Computed values

We ran HSE06 on AlRu2La2 [#71] and found that its computed band gap is 0.00 eV.

When the (111) surface of YbTl3 [Pm-3m] (8.2 Å film) is calculated with PBEsol, the density of states within about 0.2 eV of the Fermi level is 0.700 states/eV per atom.

We ran r²SCAN+rVV10+SOC on PtPd9Au2 [P4/mmm] and found that its density of states within about 0.4 eV of the Fermi level is 1.382 states/eV per atom.

When the (100) RhIrBaP2 surface [#119] (d_slab = 3.9 Å) is calculated with PBEsol+DMFT, the computed band gap is 0.00 eV.

We ran PBEsol on Ag3Sc3Te2Se4 [#12] and found that its bulk modulus is 69 GPa.

We ran HSE06 on FeTi3N [#63] and found that its density of states within about 0.4 eV of the Fermi level is 0.376 states/eV per atom.

We ran TM on a Fe(Ru) center in Ru2GeSi [#225] (1-in-16 replacement) and found that its density of states within about 0.4 eV of the Fermi level is 0.201 states/eV per atom.

We ran HSE06 on Mn2GeBr6 [C2/m] and found that its largest spin moment on one atom is 4.657 μB.

We ran LDA on Y8Ge3TeSe4 [#166] and found that its density of states within about 0.4 eV of the Fermi level is 0.266 states/eV per atom.

We ran LDA on a W(Zr) center in Ni2ZrHfGe4 [#99] (1-in-4 replacement) (remark: doubtful: it includes the strain energy of another functional's geometry) and found that its substitution energy is 2.49 eV.

When Ta2ZnO6 [#136] is calculated with r2SCAN, the volume is 11.5 Å³ per atom. When Ta2ZnO6 (Pbcn) is measured, the volume is 11.32 Å³/atom (diffraction).

We ran rev-vdW-DF2 on AuPd5 [#12] and found that its density of states within about 0.4 eV of the Fermi level is 1.587 states/eV per atom.

When a neutral Sn vacancy (site 2 of 6) in La2Sn5 [P2/m] (28-atom cell, La-rich) is calculated with HSE06 (remark: doubtful: it includes the strain energy of another functional's geometry), the formation energy is 0.20 eV.

We ran PBEsol on the (110) surface of K3In2Br5 [I4/mmm] (9.8 Å film) and found that its computed band gap is 2.01 eV.

When a Lu(Nb) center in ferroelectric NbLiO3 [#161] (1-in-8 replacement) is calculated with HSE06, the computed widest gap near the Fermi level is 2.354 eV, the computed gap between filled and empty levels is 1.898 eV, the net spin moment of the cell is 2 μB and the largest spin moment on one atom is 0.791 μB. In the lab, undoped NbLiO3 (ferroelectric, congruent, R3c) shows an optical gap of 3.94 eV (UV-VIS absorption).

We ran HSE06 on Ga2Se2Te [#109] and found that its lattice constant a is 7.361 Å and its lattice constant c is 10.90 Å. In experiments on it, a = 7.261, c = 10.72 Å (diffraction).